First-principles data

compound, space group, case, functional, calculated minimum direct band gap [eV], expt.
trigonal YGaN2 (11-20) surface, P3m1, d_slab = 3.5 Å, HSEsol, 2.594, -
monoclinic PbSnSSe, Pm, "two-dimensional structure, layer count 1", hybrid DFT (HSE06), 1.637, -
trigonal TlCdInBr6 (11-20) surface, P312, d_slab = 7.0 Å, hybrid DFT (HSE06), 4.041, -
hexagonal molybdenum(IV) telluride, P6_3mc, -, r2SCAN+rVV10, 1.108, MoTe2 (P63/mmc): smallest direct gap = 1.06 eV (spectroscopic ellipsometry)
perovskite calcium hafnium sulfide (1 0 0) surface, -, d_slab = 7.0 Å, hybrid DFT (HSE06), 2.917, -
monoclinic Sc3BiS6 (0 1 0) surface, P2_1/m, d_slab = 3.8 Å, DFT (r2SCAN), 2.515, -
monoclinic AuGaS2 (0 1 0) surface, Cc, d_slab = 4.2 Å, GW (G0W0 from r2SCAN), 3.770, -
tetragonal TiIrO4 (1 1 0) surface, I4_1md, d_slab = 9.3 Å, hybrid DFT (HSE06), 0.492, -